Simulation summary

## zinc-blende ZnS (space group F-43m), (110) surface, 3.9 Å film
HSE06@PBE results
computed smallest valence-to-conduction band gap at the same k-point: 3.942 eV
measured: bulk ZnS (sphalerite, F-43m): band gap 3.6 eV

## w-BN (space group P63mc), (11-20) surface, 5.1 Å film
HSE06@PBE results
computed smallest valence-to-conduction band gap at the same k-point: 5.426 eV
measured: BN (hexagonal (layered), P63/mmc): smallest direct gap 6.42 eV (film, 300 K, photocurrent excitation spectroscopy)